First-principles data

[DFT-PBE] Ga3YN4 in Amm2: reciprocal of the direction-averaged inverse hole effective mass = 1.306 m_e
[DFT-PBEsol] Mg3Cu5O8 in #6: calculated band gap = 0.0 eV
[PET-OMAD-S (machine-learned potential)] ordered Ge1.5Si1.5N4 in #174, -0.75% biaxial strain in the (0001) plane: strain energy = 1.799 meV/atom, mean in-plane stress (negative in compression) = -3.383 GPa
[DFT-PBE] ordered TiGa0.5Al0.5 in #123, +1.5% uniaxial strain along [110]: V/N = 16 A^3/atom
[DFT-PBEsol] In3GaAl2Sb6 in #115, +2% biaxial strain in the (001) plane (remark: doubtful: the gap is so narrow that the bands may be crossed or inverted): calculated smallest direct gap = 0.105 eV
[GW (G0W0 from PBEsol)] WO3 in Pm-3m, +0.75% biaxial strain in the (001) plane: calculated smallest direct gap = 2.164 eV [observed: unstrained WO3 (P21/c): smallest direct gap = 3.5 eV (direct optical gap, photoelectrochemical)]
[DFT (r2SCAN)] CuSn4 in Ccce: mean density of states in a window of roughly ±0.2 eV centred on E_F = 0.399 states/eV per atom
[DFT (LDA)] VCr3Si4 in #146, +1.6% biaxial strain in the (0001) plane: mean density of states in a window of roughly ±0.2 eV centred on E_F = 0.902 states/eV per atom, strain energy = 7.769 meV/atom, mean in-plane stress (negative in compression) = 6.316 GPa
[MACE-MPA-0 (machine-learned potential)] cubic double perovskite strontium chromium rhenium oxide, +1% biaxial strain in the (001) plane, other dimensions held: strain energy = 2.627 meV/atom, mean in-plane stress (negative in compression) = 3.245 GPa
[DFT (LDA)] MnSiSb2 in P3m1, +3% biaxial strain in the (0001) plane, other dimensions held: net magnetic moment μ = 0.8 μ_B/atom
[MACE-MPA-0+D3(BJ) (machine-learned potential)] InGaAl2O6 in #146 (remark: without LO-TO splitting): top zone-centre optical mode = 690 cm⁻¹
[hybrid DFT (HSE06)] ordered Sc0.5Al0.5N in #123: calculated smallest direct gap = 1.824 eV
[SevenNet-0 (machine-learned potential)] SrMg2CO in #156: lowest optical phonon frequency at Γ (imaginary shown as negative) = 128.7 cm⁻¹
[DFT-PBEsol] ordered AlP0.5As0.5 in #156: V/N = 22 A^3/atom
[SevenNet-l3i5 (machine-learned potential)] RbCl in Pm-3m, +2.4% uniaxial strain along [110]: V/N = 32 A^3/atom [observed: unstrained RbCl (Fm-3m): volume = 35.63 Å³/atom (diffraction)]
[DFT-PBE] W (tungsten) in #229: V/N = 16 A^3/atom [observed: volume = 15.85 Å³/atom (298 K, diffraction)]
[PW91] Mn6AuGaC2 in #123, +1% biaxial strain in the (100) plane, other dimensions held (remark: doubtful: it includes the strain energy of another functional's geometry): strain energy = 0.089 meV/atom
[DFT-PBEsol] SnSeN2S in #119, +1% uniaxial strain along [110]: strain energy = 0.469 meV/atom, tension-positive uniaxial stress = 1.090 GPa
[PBE0@PBE] wurtzite boron nitride, +3% biaxial strain in the (0001) plane: calculated band gap = 7.4 eV [observed: unstrained BN (hexagonal, P63/mmc): band gap = 5.9 eV (direct)]
[LAK] PbZrO3 in Amm2: effective mass of electrons = 0.37 m_e
[DFT-PBEsol] ordered In0.5Ga0.5N in #156 (remark: without LO-TO splitting): top zone-centre optical mode = 646 cm⁻¹
[DFT-PBE] In2AlAsSb2 in #44, -4.5% biaxial strain in the (001) plane, other dimensions held: mean nearest-neighbour distance = 2.622 Å, smallest first-neighbour distance of arsenic = 2.487 Å, longest As bond length in the first coordination shell = 2.636 Å
[PET-OMat-S (machine-learned potential)] NiAl7 in #187, +0.75% biaxial strain in the (0001) plane: V/N = 16 A^3/atom
[DFT (LDA)] SnSi4C5 in I-4m2, +3% biaxial strain in the (100) plane, other dimensions held: calculated smallest direct gap = 1.031 eV